vacancy-ordered double perovskite cesium hexabromotellurate(IV), neutral missing Te atom (VTe), 36-atom simulation cell, with respect to the elemental phases by r2SCAN meta-GGA => defect formation energy 4.03 eV
Ag2CdSiS3Te [Cm], (010) surface, 15.7 Å film by optB88-vdW => ionization energy 5.65 eV
Ba₂P₇Br [P2₁/m], neutral missing P atom (VP) (site 3 of 5), calculated in a cell of 40 atoms by v2-sregTM => net spin moment of the cell 1.044 μB, largest spin moment on one atom 0.094 μB
DyAu2In [Fm-3m] by DFT (PBEsol) => volume 20.5 Å³/atom; vs measured: volume = 20.40 Å³/atom (diffraction)
OsRuTe₂Se₂ [C2] by PET-MAD-S 1.6 (machine-learned potential) => volume 21.1 Å³/atom
B2 MoW, substitutional Nb impurity at the W site (NbW), 25% Nb doping by DFT (PBEsol) => density of states within about 0.4 eV of the Fermi level 0.510 states/eV per atom
ZnAu [P2₁3] by r2SCAN meta-GGA => density of states within about 0.4 eV of the Fermi level 0.233 states/eV per atom
FeRaLiF₆ [P312], (112̄0)-oriented surface, 8.0 Å thick layer by DFT (PBEsol) => largest spin moment on one atom 4.016 μB
TiAl (titanium monoaluminide) [I4₁/amd], (001)-oriented surface, 8.7 Å thick layer by MS-B86bl => work function 3.96 eV
GaCd₂AgS₂Se₂ [Pm], neutral missing Cd atom (VCd) (site 2 of 2), calculated in a cell of 32 atoms by DFT-LDA => calculated gap between filled and empty levels 0.022 eV
ZnMg₂K₃As₃O₁₂ [C2] by HSE06 hybrid DFT => energy of formation -1.91 eV/atom
RuLaGe₃ [I4mm], neutral missing La atom (VLa), 25-atom simulation cell, with respect to the elemental phases by N12 (remark: doubtful: it includes the strain energy of another functional's geometry) => defect formation energy 5.46 eV